{"formula": "rock-salt NaF", "sg": "Fm-3m", "case": "+0.5% biaxial strain in the (001) plane", "xc": "DFT (PBEsol)", "theoretical density [g/cc]": 2.760, "mean distance to the closest neighbouring atom [Å]": 2.318, "minimum first-shell coordination distance d_min of F [Å]": 2.318, "maximum distance from F to its first-shell neighbors [Å]": 2.334, "ε⊥ (normal to the (001) plane) [%]": -0.211, "observed": "unstrained NaF (Fm-3m): density 2.79 g/cm³ (293 K)"}
{"formula": "tetragonal B2NP", "sg": "I-42d, tetragonal", "xc": "PBEsol on HSE06 bands with spin–orbit coupling", "isotropically averaged electron mobility μe at 300 K [cm²/(V s)]": 721.0, "basal-plane electron mobility at 300 K [cm²/(V s)]": 1013, "mean mobility of electrons parallel to the strained plane at T = 300 K [cm²/(V s)]": 575.1, "out-of-plane electron mobility at 300 K under in-plane strain [cm²/(V s)]": 1013, "basal-plane μp at 300 K [cm²/(V s)]": 108.0, "average hole drift mobility in the plane of strain at 300 K [cm²/(V s)]": 105.6}
{"formula": "tetragonal HfNb2N3", "sg": "I4/mmm, tetragonal", "xc": "PW91", "mean atomic volume [Å³ per atom]": 11}
{"formula": "cubic ScAuSi", "sg": "F-43m, cubic", "xc": "PET-OMAD-S (machine-learned potential)", "mean atomic volume [Å³ per atom]": 19, "observed": "ScAuSi (P-6m2): volume 17.42 Å³/atom (diffraction)"}